DFT results

We ran PET-MAD-S 1.6 (machine-learned potential) on HgSe2 in Pa-3 and found that its mean atomic volume is 26.1 A^3/atom.

We ran GFN1-xTB (tight binding) on NbW3S8 in Imm2 (-2% biaxial strain in the (010) plane) and found that its mean atomic volume is 16.3 A^3/atom.

When Th3Si2 in P4/mbm (-1% biaxial strain in the (100) plane) is calculated with PBEsol, the mean atomic volume is 24.4 A^3/atom. In the lab, unstrained Th3Si2 (P4/mbm) shows a volume of 25.50 Å³/atom (diffraction).

When ordered W0.8Mo0.2N in Cm (under 4 GPa pressure) is calculated with CHGNet 0.3.0 (machine-learned potential), the mean atomic volume is 10.2 A^3/atom.

When AlCl3 (aluminum chloride) in C2/m is calculated with PBE+D3(BJ), the mean atomic volume is 22.5 A^3/atom. Experiment gives it a volume of 22.09 Å³/atom (diffraction).

When Ti4C3N in Pm-3m (-0.8% biaxial strain in the (001) plane) is calculated with PBEsol, the mean atomic volume is 9.6 A^3/atom.

When Cs3Co2F9 in P63/mmc is calculated with PBE+U, the mean atomic volume is 19.2 A^3/atom.

When PMnO3 in P4mm (under 5 GPa pressure) is calculated with PBEsol, the mean atomic volume is 10.2 A^3/atom.

We ran PBEsol on FeNiTe2 in P-3m1 and found that its mean atomic volume is 17.1 A^3/atom.

When CdSn3O4 in Pmm2 is calculated with r²SCAN+D3(BJ), the mean atomic volume is 16.8 A^3/atom.

When ordered Hf0.25Ti0.75Si in Pm (uniaxial strain ε = +1.2% along [001]) is calculated with PBEsol, the mean atomic volume is 15.2 A^3/atom.

When CsCl-type NiGa is calculated with revTPSS, the mean atomic volume is 11.8 A^3/atom. Experimentally, it has a volume of 12.02 Å³/atom (diffraction).

When ordered Sc0.5In0.5N in Cm (uniaxial strain ε = -1.5% along [010]) is calculated with BLYP, the mean atomic volume is 12.8 A^3/atom.

We ran r2SCAN on Hf8C3N3 in Cm (Cm atomic arrangement with 67% mixed pairs) and found that its mean atomic volume is 13.6 A^3/atom.

When VNbSiN in R3m (at 4.5 GPa) is calculated with PBEsol, the mean atomic volume is 12.1 A^3/atom.

We ran GFN1-xTB (tight binding) on TiO2-II in Pbcn (-0.8% uniaxial strain along [001]) and found that its mean atomic volume is 9.1 A^3/atom. Experiment gives unstrained TiO2 (P42/mnm) a volume of 10.39 Å³/atom (300 K, diffraction).